DFT results

At the GGA-PBEsol level, a Ta_Zr center (site 2 of 3) in N7Ti2Zr5 (No. 139) (doped with 4% tantalum) shows a mean density of states in a window of roughly ±0.4 eV centred on EF of 0.387 states/eV per atom.
At the HSE level, ordered Sn0.25Ge0.75 (No. 166) shows a mean density of states in a window of roughly ±0.4 eV centred on EF of 0.037 states/eV per atom.
At the HSE level, Ga2Ni3Sc (10-10) (No. 194) (7.0 Å thick film) shows a mean density of states in a window of roughly ±0.2 eV centred on EF of 0.551 states/eV per atom.
According to DFT-LDA, a neutral Se_S center (site 1 of 4) in ordered SnS1.6Se0.4 (No. 164) (cell size N_atoms = 45) has a calculated largest eigenvalue gap in the neighborhood of the Fermi level of 0.694 eV and a calculated energy of the lowest unoccupied state relative to the highest occupied state of 0.694 eV. In the lab, undoped SnS1.6Se0.4 (alloy, P-3m1) shows a band gap of 1.9 eV (300 K, piezoreflectance).
According to GGA-PBEsol, C3Mo4N5Ti4 (No. 156) has a mean density of states in a window of roughly ±0.4 eV centred on EF of 0.498 states/eV per atom.
According to r²SCAN, a neutral Au_Pd center in AuCa4Pd2 (No. 166) (cell size N_atoms = 28) has an average nearest-neighbor outward relaxation at the defect site of 0.037 Å and a maximum host-atom displacement Δr_max of 0.056 Å.
At the DFT-LDA level, a neutral O_i center in KO3Ta (No. 221) (40-atom supercell, referenced to the pure elements) (remark: doubtful: it includes the strain energy of another functional's geometry) shows an E_form of 1.3 eV.
At the HISS level, a free-standing 2D crystal of HfSSe3Sn shows a calculated largest eigenvalue gap in the neighborhood of the Fermi level of 1.730 eV and a calculated energy of the lowest unoccupied state relative to the highest occupied state of 1.730 eV.
According to PET-MAD-S 1.6 (machine-learned potential), TaMo6 (R-3m) has a Hill shear modulus of 93.44 GPa, an E_VRH of 238.0 GPa, an elastic stiffness c11 of 297.7 GPa, an elastic stiffness c12 of 111.1 GPa, an elastic stiffness c13 of 116.4 GPa and an elastic stiffness c33 of 295.1 GPa.
According to HSE, CuLa3 (100) (No. 44) (3.6 Å thick film) has a calculated VBM–CBM gap of 0.0 eV.
At the r²SCAN level, B4Co5Ni7 (No. 1) (remark: doubtful: the cells may differ in a second way, such as a distortion that only some of them made, so their differences needn't come from the stated change) shows a mixing enthalpy with respect to I-42m Ni3B and I-42m Co3B of 28.09 meV per atom.
According to r²SCAN, a neutral V_In center (site 5 of 7) in ordered In0.875Al0.125As (No. 160) (48-atom supercell, referenced to the pure elements) (remark: doubtful) has an E_form of 3.8 eV.